Computed values

When GeSe (Pnma) is measured, the smallest direct gap is 1.15 eV (single crystal, room-temperature absorption). With HSE06, we obtain for rhombohedral GeSe in R3m a theoretical minimum direct band gap of 0.75 eV. With r2SCAN, we obtain for CuSi in Immm a cell volume per atom of 13.8 Å3/atom. With r2SCAN+rVV10, we obtain for SnN2 in Pa-3 a cell volume per atom of 10.9 Å3/atom. With r2SCAN, we obtain for Tm3Pt in Pnma a ΔE_f of -0.83 eV per atom. With r2SCAN+rVV10, we obtain for Sc5SnTe5 in C2/m a total magnetic moment per atom of 0.00 μB per atom. In the lab, As2S5 (phase not stated) shows a formation enthalpy of -35 kcal/mol, or -0.217 eV/atom (298 K). Calculations on As2S5 in P21/c with r2SCAN yield a ΔE_f of -0.08 eV per atom. Calculations on Bi2Sb2S3(0001) in R-3m with r2SCAN+rVV10 yield a surface formation energy of 0.18 J/m^2. Calculations on NaInS2(21-34) in R-3m with r2SCAN yield a surface formation energy of 0.49 J/m^2. Calculations on CsTeF5 in Pnma with r2SCAN+rVV10 yield a shear modulus of 7 GPa and a Young's modulus of 19 GPa. With PBEsol, we obtain for Hf3O in R-3c a shear modulus of 83 GPa and a Young's modulus of 212 GPa. Calculations on Li2Ga7 in Cm with r2SCAN yield a maximum thickness-extensional electromechanical coupling k_t² of 0.3 %, a maximum longitudinal piezoelectric coefficient d_33 of 3.1 pC/N, a largest e_33 over all crystal orientations of 0.28 C/m², a largest transverse piezoelectric stress coefficient e31,f of a film clamped in plane of 0.27 C/m², a piezoelectric voltage coefficient g_33 along the direction of its maximum of 11.8 mV m/N and a max. harvester FoM e31,f²/ε of 0.3 GPa. Calculations on ordered ZnSe0.8S0.2 in I-4 with MPB, on r2SCAN+rVV10 with the gap of HSE06 yield a shortest wavelength with anomalous dispersion in a waveguide of 731 nm.